Simulation summary

O2 Rb2 Zn1 in Ibam was studied in SevenNet-0 (machine-learned potential), where its volume per atom equals 19.8 Å³/atom. As measured, O2 Rb2 Zn1 (P21/c) has a volume of 21.15 Å³/atom (diffraction). Within hybrid DFT (HSE06), Ag1 Al2 Au1 S4 in I-4 is found to have a heat of formation of -0.81 eV/atom. Ga3 P2 Sb1 in Imm2 was studied in DFT (PBEsol) (remark: without LO-TO splitting), where its highest phonon wavenumber at q = 0 (without LO–TO splitting) equals 364 cm⁻¹. In experiments on Ga3 P2 Sb1 (alloy, F-43m), the highest zone-centre phonon is 335 cm⁻¹ (film, Raman scattering). Within MACE-MPA-0 (machine-learned potential), Cd1 Hg1 Ni1 Rh1 in F-43m (in the unit cell of CdRhNiIn) is found to have a minimum optical phonon frequency ω_min at the Γ point (imaginary modes negative) of 122.0 cm⁻¹.